Simulation summary

Calculations on the Zn<sub>Cu</sub><sup>0</sup> defect in CuZnCl<sub>4</sub> (P-4m2) (calculated in a cell of 24 atoms) with PBE+D3(BJ) (remark: doubtful) yield a density of states within about 0.4 eV of the Fermi level of 0.433 states/eV per atom, a spin polarisation near the Fermi level of -50.27 % and a net spin moment of the cell of 2.86 μB.

With MACE-MPA-0 (machine-learned potential), we obtain for PdPtCo<sub>2</sub>O<sub>4</sub> (P2/m) a volume of 11 Å³ per atom.

Calculations on a (001)-oriented surface of MnP (Pnma) (d<sub>slab</sub> = 5.8 Å) with r2SCAN (remark: doubtful) yield a work function of 5.1 eV.

Calculations on SiGe<sub>3</sub>N<sub>4</sub>O<sub>2</sub> (P1) with SevenNet-l3i5 (machine-learned potential) yield a volume of 14 Å³ per atom.

Calculations on AuFeSe<sub>2</sub> (R3m) with SevenNet-0 (machine-learned potential) yield a shear modulus (Hill average) of 10.33 GPa, a Young's modulus (Hill average) of 28.30 GPa, an elastic constant C11 of 48.78 GPa, an elastic constant C12 of 25.42 GPa, an elastic constant C13 of 28.43 GPa and an elastic constant C33 of 67.06 GPa.

Calculations on A15 Zr<sub>3</sub>Au with RPBE yield a calculated band gap of 0.0 eV. When it is measured, the band gap is 0 eV (a metal, no gap).

Calculations on MgSn2Zn3S3Se3 (P31m) with PBE yield a volume of 26 Å³ per atom.

Calculations on a (110)-oriented surface of TlPbI<sub>3</sub> (Cmcm) (d<sub>slab</sub> = 17.5 Å) with r2SCAN yield a surface energy of 0.2 J/m².

With PBE, we obtain for a (11-20)-oriented surface of wurtzite AlN (d<sub>slab</sub> = 6.3 Å) a mean distance to the nearest neighbour of 1.829 Å, a distance between the film's outermost nuclei of 4.675 Å and a shortest distance between two atoms of 1.796 Å.

Calculations on a sheet of α-PtO<sub>2</sub> (P-3m1) (N = 5 layers) with r2SCAN yield a calculated smallest direct gap of 2.225 eV.

With HSE06@PBE, we obtain for a (100)-oriented surface of InGaAlN<sub>3</sub> (P2<sub>1</sub>) (d<sub>slab</sub> = 14.7 Å) a calculated band gap of 2.6 eV.

With PBEsol, we obtain for WCrNb$_{5}$TiC$_{4}$ (Pm) a density of states within about 0.4 eV of the Fermi level of 0.513 states/eV per atom and an energy of mixing from TiNb5W2C4 and TiNb5Cr2C4 in the Pm structure of 8.335 meV/atom.

With MS2, we obtain for Pb<sub>2</sub>HfTiO<sub>6</sub> (I4/m) (remark: doubtful) a hole mass (harmonic mean over directions) of 0.672 m_e.

With PBE, we obtain for the (111) surface of L12 Fe3Ni (Pm-3m) (6.0 Å film) a work function of 4.7 eV.

With r²SCAN+D3(BJ)-ATM, we obtain for the (001) surface of GeSiN2O (P21) (19.2 Å film) an electron affinity of 3.4 eV.

With PBEsol, we obtain for a (100)-oriented surface of TiVO<sub>4</sub> (P-42<sub>1</sub>m) (d<sub>slab</sub> = 6.8 Å) a surface energy of 0.8 J/m².

Calculations on the (11-20) surface of CdMnSSe (R3m) (3.8 Å film) with PBEsol (remark: not the ground state) yield a calculated band gap of 0.4 eV.

Calculations on Li<sub>3</sub>Ag (P6<sub>3</sub>/mmc) with PBEsol yield an energy of formation of -0.1 eV per atom.

With r2SCAN, we obtain for a (0001)-oriented surface of α-quartz SiO<sub>2</sub> (d<sub>slab</sub> = 9.1 Å) an electron affinity of 4.3 eV. In experiments on SiO2 (phase not stated), the electron affinity is 0.9 eV.

With r2SCAN, we obtain for HfTaC<sub>2</sub> (R-3m) a density of states within about 0.2 eV of the Fermi level of 0.268 states/eV per atom and a mean Fermi velocity of 7.879 10⁵ m/s.

Calculations on a neutral O vacancy (site 2 of 2) in WO3 (Cmmm) (under +0.75% of biaxial strain in the (110) plane, 32-atom cell, W-rich) with PBEsol (remark: doubtful) yield a defect formation energy of -0.2 eV.

With PBE, we obtain for GaAl4P3Sb2 (R3m) (remark: doubtful: it includes the strain energy of another functional's geometry) an energy of formation of -0.4 eV per atom.

Calculations on the (010) surface of FeAsS (P21/c) (8.4 Å film) with PBEsol (remark: doubtful) yield a surface energy of 1.5 J/m².

With PBEsol, we obtain for CsBC<sub>7</sub> (Amm2) a shear modulus (Hill average) of 57.04 GPa and a Young's modulus (Hill average) of 143.6 GPa.

With PBE+D3(BJ), we obtain for the P<sub>Se</sub> defect in SiSe<sub>2</sub> (C2/c) (substitution level 1/24) a net spin moment of the cell of 1 μB and a largest spin moment on one atom of 0.277 μB.

Calculations on CdMn2S4 (Fd-3m) with PBEsol (remark: not the ground state) yield a net moment of 1.1 μB per atom.

Calculations on the V<sub>Se</sub><sup>0</sup> defect (site 2 of 2) in Cd<sub>2</sub>SeTe (P2) (calculated in a cell of 24 atoms) with r²SCAN+D3(BJ) yield a calculated widest gap near the Fermi level of 1.253 eV and a calculated gap between filled and empty levels of 1.253 eV.

With PBE, we obtain for the (11-20) surface of Mg4TeSe3 (R3m) (10.8 Å film) a surface energy of 0.4 J/m².

Calculations on a neutral Te vacancy (site 1 of 5) in Cd4ZnTe5 (Cm) (30-atom cell, from the pure elements) with PBEsol yield a defect formation energy of 2.5 eV.

With r2SCAN, we obtain for a sheet of SnSi<sub>3</sub>H an electron affinity of 3.7 eV.

Calculations on the (100) surface of Zr2N (P42/mnm) (5.4 Å film) with SevenNet-0 (machine-learned potential) yield a surface energy of 1.7 J/m².

Calculations on Sc<sub>2</sub>GaN<sub>3</sub> (P-3m1) with PBEsol yield a calculated band gap of 0.7 eV.